| formula | space group | case | theory | remark | result | observed |
|---|---|---|---|---|---|---|
| ordered Mg0.25Zn0.75S | P3m1 | neutral Mg monovacancy (V_Mg), 32-atom cell, from the pure elements | r²SCAN | doubtful: it includes the strain energy of another functional's geometry | energy of formation 6.01 eV | - |
| TiNbO4 | I-4m2 | - | PBE | - | cell length a 3.922 Å; c 9.777 Å; volumetric mass density 4.522 g/cc; ⟨d_NN⟩ 2.004 Å; shortest interatomic distance 2.002 Å | - |
| TaWMoP3 | Amm2 | (010) face, 4.9 Å film | PBEsol | - | density of states within about 0.2 eV of the Fermi energy 0.569 states/eV per atom | - |
| TiNbAlC | P-6m2 | - | r²SCAN | - | density of states within about 0.2 eV of the Fermi energy 0.327 states/eV per atom | - |
| Pb2HfTiO6 | I4mm | Sb-for-Pb substitution (Sb_Pb), 1 in 8 | SCAN | - | total magnetization of the cell 0.927 Bohr magnetons; maximum site-projected spin moment 0.532 Bohr magnetons | - |
| CdSnAs2 | R-3m | (11-20) face, 8.0 Å film | LDA | - | density of states within about 0.2 eV of the Fermi energy 0.432 states/eV per atom | - |
| hcp Ru | P6_3/mmc | substitutional Pt dopant (Pt_Ru), 1 in 36 | PBE | - | substitution energy -0.03 eV | - |
| Cd3SeTe2 | P3m1 | neutral Te monovacancy (V_Te) (site 2 of 4), 36-atom cell, from the pure elements | SevenNet-l3i5 (machine-learned potential) | - | energy of formation 2.48 eV | - |
| α-Rh2O3 | - | (0001) face, 9.2 Å film | PET-MAD-S 1.6+D3(BJ) (machine-learned potential) | - | surface energy per unit area 1.98 J m-2 | - |
| LuReNiAl | F-43m | (110) face, 6.7 Å film | PBEsol | - | surface energy per unit area 1.69 J m-2 | - |
| CdIn2Se4 | I-42m | (101) surface, 10.6 Å film | PBE | - | ionisation energy 5.76 eV | - |
| WMoSi4 | Cmme | (110) surface, 5.9 Å film | WC | doubtful: it includes the strain energy of another functional's geometry | surface energy per unit area 2.78 J m-2 | - |
| CaPb | P4/mmm | - | SCAN | doubtful: the cell and its end members may not have kept one structure | mixing energy relative to Ca and Pb in the Fm-3m structure -757.8 meV atom⁻¹ | - |
| W2Re | - | (001) slab, about 13 Å thick ({110} on the underlying cubic axes), with Nb for the outermost W | PBEsol | - | theoretical VBM–CBM gap 0.00 eV | - |
| ordered Ta0.5Nb0.5S2 | - | two-dimensional structure | optB88-vdW | - | WF 6.28 eV | - |
| ZrCuSiAs | P4/nmm | (100) face, 7.3 Å film | PET-OMat-S (machine-learned potential) | - | surface energy per unit area 1.54 J m-2 | - |
| HfTiC2 | P4/mmm | (110) surface, 6.7 Å film | rev-vdW-DF2 | doubtful: it includes the strain energy of another functional's geometry | surface energy per unit area 1.99 J m-2 | - |
| WMoS2Se2 | Cm | two-dimensional structure, 5 layers | HSE06@PBE | - | ionisation energy 5.17 eV | - |
| SnSe2 | - | sheet | PBE | - | E_vac − E_CBM 5.26 eV | - |
| Hf2SnSiO8 | Pm | - | HSE06@PBE | - | theoretical VBM–CBM gap 4.65 eV | - |
| monoclinic Ga2O3 | - | - | PET-OMAD-S (machine-learned potential) | - | atomic volume 10.6 Å^3/atom | volume = 10.44 Å³/atom (273 K, diffraction) |
| monoclinic HfO2 | P2_1/c | (001) face, 5.2 Å film | PBEsol | - | surface energy per unit area 1.49 J m-2 | - |
| ordered NiGe0.5Si0.5 | Pmm2 | (110) face, 4.6 Å film | LDA | - | WF 4.88 eV | - |
| YPaO4 | I4_1/amd | (110) face, 3.8 Å film | PBEsol | - | E_vac − E_CBM 2.34 eV | - |
| 2H-SnS2 | - | two-dimensional structure, 2 layers | HSE06 | - | theoretical VBM–CBM gap 2.32 eV | SnS2 (P-3m1): band gap = 2.27 eV (monolayer) |
| Ti2TaNbSi8 | Cm | neutral Si monovacancy (V_Si) (site 3 of 6), 24-atom cell | vdW-DF2 | - | density of states within about 0.4 eV of the Fermi energy 0.307 states/eV per atom | - |
| Mg3Au | P63/mmc | Hg substituting for Au, 1 in 8 | rSCAN | doubtful: it includes the strain energy of another functional's geometry | substitution energy 0.92 eV | - |
| BeCdO2 | Pmn2_1 | - | PBEsol | - | G_Hill 63.15 GPa; Young's modulus (Voigt–Reuss–Hill average) 165.3 GPa | - |
| Nb2WMo2 | R-3m | - | LDA | doubtful: it includes the strain energy of another functional's geometry | enthalpy of formation -0.09 eV/atom | - |
| MoCr2Ge6 | C222 | (001) face, 6.7 Å film | PBE | doubtful | WF 4.47 eV | - |
| NbSiC2 | P3m1 | - | r²SCAN | - | density of states within about 0.4 eV of the Fermi energy 0.203 states/eV per atom | - |
| Ga2TeSe | P3m1 | sheet, 1 layer | PBE+D3(BJ) | - | energy of cleavage 0.31 J m-2 | - |